DFT results

Ga₈SeS₇ (space group P3m1, trigonal) was studied in PET-OMAD-S+D3(BJ) (machine-learned potential), where its bulk modulus B equals 43 GPa. CoAgCu2 (space group P2) was studied in EAM (force field), where its Hill-averaged shear modulus G_H equals 30.73 GPa, its Hill Young's modulus E_H equals 85.24 GPa, its Hill-averaged Poisson ratio equals 0.387, its polycrystalline longitudinal elastic wave velocity v_l equals 4.265 km/s, its polycrystalline transverse sound velocity equals 1.831 km/s and its Debye temperature from elastic constants equals 259.9 K. Ti2NbN3 (space group P-3m1) (on the lattice of Zr2NbN3) was studied in PW91, where its density of states within about 0.2 eV of the Fermi energy equals 0.568 states/eV per atom. BN (boron nitride) (space group P6₃/mmc, hexagonal) (started as NiAs type) was studied in rev-vdW-DF2, where its computed minimum direct energy gap equals 5.116 eV. As measured, BN (hexagonal (h-BN), P63/mmc) has a smallest direct gap of 6.4 eV (film, 300 K, photocurrent spectroscopy).